First-principles data

Measurements on Mo0.5W0.5Se2 (monolayer, P63/mmc) find an optical gap of 1.57 eV (monolayer, 300 K, photoluminescence). With GW (G0W0 from PBE), we obtain for WMoSe4 [P-6m2] (+1.2% biaxial strain in the (0001) plane) (remark: doubtful) a calculated energy band gap of 0.81 eV.
With HSE06, we obtain for Li2MgC2O6 [R-3] a calculated minimum direct energy gap of 7.258 eV.
With HSEsol, we obtain for vanadium(IV) oxide [P42/mnm] (on the lattice of SnO2) a net magnetization of 0.33 Bohr magnetons per atom.
Measurements on Sc (Fm-3m) find a volume of 23.41 Å³/atom (diffraction). Calculations on face-centered cubic scandium with PBE yield a mean atomic volume of 24.7 Å3/atom.
Calculations on Sc5InN6 [Cmmm] with PBE (remark: doubtful) yield a harmonic mean of the directional hole effective masses of 0.501 mₑ.
Calculations on NbO2 [I41/a] with PET-OMat-S (machine-learned potential) yield a mean atomic volume of 12.3 Å3/atom.
With PBEsol, we obtain for Si7Ge [P-43m] (+2.4% biaxial strain in the (001) plane) (remark: doubtful: the gap is so narrow that the bands may be crossed or inverted) a calculated energy band gap of 0.06 eV.
With PBE, we obtain for ScGaO3 [P63/mmc] a calculated minimum direct energy gap of 2.662 eV.
Calculations on AgCu2AuSn2 [I4mm] with PBEsol yield an a-axis lattice constant of 4.114 Å, a c-axis lattice parameter of 12.62 Å, a density of 10.41 g/cm3, an avg. NN distance r_NN of 2.670 Å, a d_min(Cu–first shell) of 2.626 Å and a distance from Cu to its farthest first-shell neighbor of 2.909 Å.
Calculations on Al4Se3S [P3m1] (+1% uniaxial strain along [11-20]) with HSE06 yield a calculated energy band gap of 1.70 eV.
Calculations on Ga5AlN6 [R3] (-0.8% uniaxial strain along [0001]) with HSE06@PBE yield a calculated minimum direct energy gap of 3.367 eV.
Calculations on Ga2PAs [P3m1] (on the lattice of In2PAs) with PBE yield an avg. NN distance r_NN of 2.601 Å and a ⟨d_NN⟩ (Ga site, 4-fold coordination) of 2.630 Å.
Calculations on AsGaSc2N4 [Pm] with PBEsol yield a harmonic mean of the directional hole effective masses of 1.130 mₑ.
With MACE-MPA-0 (machine-learned potential), we obtain for Pb2SnTi3O9 [P4/mmm] a mean atomic volume of 12.5 Å3/atom.
With PBEsol, we obtain for TaMnGe4 [C2/m] (+1.2% uniaxial strain along [010]) a net magnetization of 0.19 Bohr magnetons per atom.
Calculations on AgPbCrF6 [P-31c] with r²SCAN yield a net magnetization of 0.33 Bohr magnetons per atom.
Calculations on Ca2ZrSnO6 [Amm2] with BLYP yield an average electron effective mass of 0.56 mₑ.
With WC, we obtain for B2 CoGa [Pm-3m] (-2.4% uniaxial strain along [110]) a mean density of states in a window of roughly ±0.2 eV centred on E_F of 0.581 states/eV per atom and an average Fermi velocity of 2.963 10⁵ m/s.
With HSE06@PBE, we obtain for In2SeS [P3m1] a calculated minimum direct energy gap of 1.262 eV.
With PBEsol, we obtain for W3MoSi8 [P2/m] (-3.6% biaxial strain in the (010) plane, other dimensions held) an avg. NN distance r_NN of 2.508 Å, a d_min(W–first shell) of 2.511 Å and a distance from W to its farthest first-shell neighbor of 2.587 Å.
Calculations on Ni3AuAg2 [P-3m1] (on the lattice of Ni3AuIn2) with PBE yield an avg. NN distance r_NN of 2.685 Å and a ⟨d_NN⟩ (Ag site, 14-fold coordination) of 2.877 Å.
With PBE, we obtain for CsCl-type TaRu (remark: without LO-TO splitting) a highest-frequency Γ mode without LO–TO splitting of 137 cm^-1.
Calculations on CaHgCl3 [R3c] with PET-MAD-S 1.6 (machine-learned potential) (remark: without LO-TO splitting) yield a highest-frequency Γ mode without LO–TO splitting of 241 cm^-1.
In the lab, BN (hexagonal, P63/mmc) shows a band gap of 6.5 eV (approximate). With LDA, we obtain for w-BN [P63mc] a calculated energy band gap of 4.97 eV.